First-principles data

Experimentally, unstrained C14H14N4O6 (P-1) has a volume of 9.08 Å³/atom (100 K, diffraction). PET-MAD-S 1.6+D3(BJ) (machine-learned potential) predicts that C14H14N4O6 (space group P-1) (uniaxial strain ∥ [100]: +3%) has a mean atomic volume of 8.9 Å^3/atom.

Measurements on CaCO3 (R-3c) at ambient pressure find a volume of 12.27 Å³/atom (diffraction). PBEsol gives post-aragonite CaCO3 (space group Pmmn) (at 6 GPa) a mean atomic volume of 9.7 Å^3/atom.

PBEsol gives C15 uranium dialuminide (uniaxial strain ∥ [001]: +2%) a mean atomic volume of 18.7 Å^3/atom.

PET-OMat-S (machine-learned potential) predicts that TaTiCo3Cu (space group R3m) has a mean atomic volume of 12.7 Å^3/atom.